Calculated properties

[HISS+SOC] Li3NbO4 (space group I4/mmm), at 1.5 GPa: calculated Eg (direct) = 3.455 eV
[hybrid DFT (HSE06)] Cs2GeCl5I (space group I4mm): calculated band gap = 2.44 eV
[hybrid DFT (HSE06)] rhombohedral Hf2Cr3Mn (space group R-3m), +3.6% uniaxial strain along [11-20]: lowest zone-center optical phonon frequency (negative if imaginary) = 152.8 cm-1
[DFT (r2SCAN)] Ba2N2I (space group C2/c): formation energy per atom = -1.24 eV/atom
[SOGGA] CrC (space group Fm-3m), -0.8% biaxial strain in the (110) plane: V/N = 8.0 Å³ per atom
[MEAM (force field)] monoclinic MnCoNi3 (space group Cm): V/N = 11.2 Å³ per atom
[r2SCAN+rVV10] 2H-WSe2: V/N = 20.7 Å³ per atom [measured: volume = 20.15 Å³/atom (diffraction)]
[BEEF-vdW] tetragonal Mg3Pt2Ag (space group P4/mmm): formation energy per atom = -0.64 eV/atom
[LDA+U] rhombohedral Ba2AgO2F (space group R-3m) (remark: doubtful): hole conductivity effective mass (directional harmonic mean) = 2.598 mₑ
[DFT (r2SCAN)] triclinic KNaCdSiS2Se2 (space group P1): V/N = 24.9 Å³ per atom
[CHGNet 0.3.0 (machine-learned potential)] rhombohedral PbSnTe2 (space group R3m), +2.4% uniaxial strain along [1-100]: total energy per atom referenced to zero strain = -0.559 meV atom⁻¹, applied uniaxial stress (σ > 0 for tension) = 0.092 GPa
[DFT (r2SCAN)] monoclinic LaGaSe2 (space group P21), at 4 GPa (remark: without LO-TO splitting): ω_max(Γ) = 237 cm-1